First-principles data

Al2BaTe4 [C222], element: Ba
functional: PET-OMAD, harmonic (on a structure that the potential relaxed and DFT didn't)
lowest zone-center optical phonon frequency (MLIP, imaginary shown as negative): 47 cm⁻¹
ω_max(Γ) (MLIP, no LO-TO splitting): 368 cm⁻¹
MLIP-predicted frequency of the softest cell-doubling mode (negative for an unstable mode): 25 cm⁻¹
frequency of the most unstable phonon mode with a machine-learned interatomic potential (negative, or 0 if all modes are stable): 0 cm⁻¹
upper limit of the phonon spectrum predicted by an ML potential: 379 cm⁻¹
MLIP-predicted mean phonon wavenumber: 137 cm⁻¹

AuSr2As [Fm-3m]
functional: PBEsol, quasi-harmonic to first order
orientationally averaged linear TEC α at room temperature (GGA-PBEsol): 17.7 ppm/°C
average linear thermal expansion coefficient from 300 to 1000 K calculated with PBEsol: 18.0 ppm/°C
PBEsol Grüneisen parameter γ at room temperature: 1.65
PBEsol thermal pressure coefficient at room temperature: 2.53 MPa/K

YZn2Ge2 [I4/mmm]
functional: r²SCAN, from the optical spectrum
ħω_p (Drude): 5.79 eV

TiCsI3 [I4/mcm]
functional: r²SCAN+rVV10
largest site-resolved magnetic moment: 1.67 μ_B
net magnetization: 0.00 T
energy change from FM to the most stable non-FM ordering: -178.7 meV per magnetic atom

Ti2Sr3Li4N6 [C2/m]
functional: r²SCAN with independent particles and HSE06's gap
independent-particle electronic dielectric constant: 5.22
Abbe number (νd): 10.8
spread in the absorption edge across light polarizations: 0.43 eV
photovoltaic efficiency limit for an absorber thickness of 500 nm: 5.9 %
α(589 nm): 0.00 per μm

BiPO4 [C2]
functional: PBEsol
heat of formation: -1.98 eV per atom
expt.: BiPO4 (monoclinic, P21/c): formation enthalpy -1173 kJ/mol

In3Te4 [R-3m]
functional: r²SCAN+rVV10, for the best-conducting or the mean polarisation
threshold energy for interband transitions to give ε″ = 1 (most conductive or averaged polarisation): 0.68 eV
lowest plasmon energy ħω_p (highest-conductivity or averaged polarization): 14.61 eV

GaYI [P-3m1]
functional: r2SCAN
energy width of the hyperbolic regime: 0.00 eV
CIE 1976 a,b chroma: 11
perceptual lightness L*: 71
a* (redness/greenness): 2
b* value: 10
flat-surface solar absorptance: 62 %

K2NiAs2 [Cmcm]
functional: r²SCAN+rVV10
cell volume per atom: 25.7 A^3/atom
expt.: volume 26.32 Å³/atom (diffraction)

Ti6In2H [P-3m1]
functional: r2SCAN
electrical resistivity due to phonon scattering at room temperature in the direction of highest conductivity, calculated with r²SCAN: 112.55 μΩ cm
r2SCAN electrical resistivity anisotropy ratio (max/min): 1.11
r2SCAN electron-phonon resistivity at 77 K in the Ziman approximation: 16.99 μΩ cm
r2SCAN phonon-limited TCR at room temperature: 0.372 % per K
τ_Drude (300 K, r2SCAN): 8.2 fs
plasma energy ħω_p (r2SCAN): 2.23 eV

Ba2Na4O [P-3m1]
functional: r²SCAN+rVV10
cell volume per atom: 36.0 A^3/atom

Ga4CdLi [P-6m2]
functional: r2SCAN
magnetization M: 0.00 μB/atom

VMg2N3 [Cc]
functional: PBEsol
calculated band gap: 1.45 eV

PdSi5P4 [I-4]
functional: r²SCAN+rVV10
cell volume per atom: 18.5 A^3/atom

Ag3RbTeSe [C2/m]
functional: r²SCAN+rVV10
DOS effective mass of electrons mde: 0.19 m_0
smallest principal value of the conduction-band effective mass tensor: 0.17 m_0
heaviest principal electron mass: 0.24 m_0
energy separation to the next conduction band at the CBM: 1.17 eV
m*_DOS,h: 1.66 m_0
hole effective mass in the lightest direction: 0.16 m_0

Cu2TeI [P4mm]
functional: r²SCAN+rVV10
width of the transparency window above the lowest plasmon: 0.00 eV
energy width of the hyperbolic regime: 0.88 eV
CIE 1976 a,b chroma: 21
perceptual lightness L*: 45
a* (redness/greenness): 20
b* value: -5

ZnLiPS4 [I-4]
functional: r2SCAN
CBM effective mass: 1.22 m_0

CaN2 [C2/c]
functional: r²SCAN+rVV10, from the optical spectrum
ħω_p (Drude): 5.16 eV

Hg5CsCl11 [C2/m]
functional: HSE06
calculated minimum vertical gap between the valence and conduction bands: 4.18 eV

MnK2Br2F4 [C2/m]
functional: r²SCAN+U, at 0 K, by one route
Ps: 0.0 μC cm⁻²

TaKN2 [I-42d], temperature: 300, bands: hse06, carriers: holes, doping: 19
functional: strained cells' stresses (r²SCAN)
longitudinal modulus used as AMSET input: 99 GPa

Rh2SrB2 [I4/mmm]
functional: r2SCAN
heat of formation: -0.61 eV per atom

CsV3O6(TeO3)2 [P63]
functional: r2SCAN
largest e33 over all crystal orientations: 0.38 C/m2
maximum longitudinal piezoelectric strain coefficient: 3.3 pC/N
piezoelectric voltage coefficient g33 along the direction of its maximum: 29.3 mV m/N
maximum shear piezoelectric coefficient: 4.2 pC/N
hydrostatic piezoelectric strain constant: 9.0 pC/N
maximum thickness-extensional electromechanical coupling k_t²: 1.8 %

Cr2BaTlRbO8 [R3m]
functional: r²SCAN+rVV10
energy above the convex hull of competing phases: -12 meV per atom

WTlO3 [Pm-3m], wavelength: 633, thickness: 200
functional: PBEsol, for the best-conducting or the mean polarisation
lowest plasmon energy ħω_p (highest-conductivity or averaged polarization): 1.75 eV

wurtzite BP [P63mc]
functional: r2SCAN
heat of formation: -0.47 eV per atom
expt.: BP (cubic, F-43m): formation enthalpy -115.5 kJ/mol (298 K)

Sc2S3O12 [R-3c]
functional: HSE06
calculated band gap: 6.60 eV

ZnMgAsF [Cmcm]
functional: r²SCAN+rVV10
ρ: 4.26 g/cc
energy above the convex hull of competing phases: 103 meV per atom
energy of cohesion: 3.48 eV per atom

rhombohedral Cr2Se3
functional: r2SCAN
largest site-resolved magnetic moment: 3.02 μ_B
net magnetization: 0.68 T
spin polarization ratio at the Fermi energy (absolute value): 100 %
energy change from FM to the most stable non-FM ordering: 17 meV per magnetic atom
expt.: ordered moment 2.6 μB (for Cr, 6.5 K, quoted from the magnetic structure study of Adachi et al.)

Pt3Cs2Te4 [Fmmm]
functional: r²SCAN+rVV10
magnetization M: 0.00 μB/atom

Rb2CdCr2O8·2H2O [P-1]
functional: HSE06
calculated band gap: 4.12 eV

Cs2YAcS4 [P2/m]
functional: PBEsol
ρ: 4.77 g/cc